Al8 Au4 Ca1 Si1 (P4mm, #99), Pt$_{Au}$ defect (site 4 of 4), site fraction 1/8 by AM05 -> electronic DOS in a window of about ±0.4 eV centered on the Fermi energy 0.296 states/eV per atom
Cr2NiB2 (P4/mbm), C substituting for B, 1 in 16 by GGA-PBEsol -> substitution energy 1.29 eV
Nb2 Ru1 Ta2 (I4/mmm, #139) by r²SCAN -> V/N 17.0 Å3/atom
Ag1 Rb1 S2 Zn1 (Cmme, #67) by r²SCAN -> theoretical width of the largest electronic gap close to E$_{F}$ 2.314 eV, theoretical ε(lowest unoccupied) − ε(highest occupied) 2.314 eV [observed: Ag1 Rb1 S2 Zn1 (alloy, I4/mmm): band gap 2.05 eV (UV-vis diffuse reflectance)]
Co4 Ti1 W1 (P$\bar{6}$m2, #187), Hf$_{Ti}$ defect, site fraction 1/6 by r²SCAN+rVV10 (remark: doubtful: it includes the strain energy of another functional's geometry) -> substitution energy -0.04 eV
N2 O3 Sc4 (C2/m, #12) by r²SCAN -> V/N 12.5 Å3/atom
fluorite-type barium fluoride (110), d$_{slab}$ = 10.9 Å by GGA-PBEsol -> E$_{surf}$ 0.45 J m⁻² [observed: BaF2 (Fm-3m): surface energy 0.28 J/m² (experimental)]
S5 Te1 W3 (Cm, #8) by rev-vdW-DF2 -> V/N 19.5 Å3/atom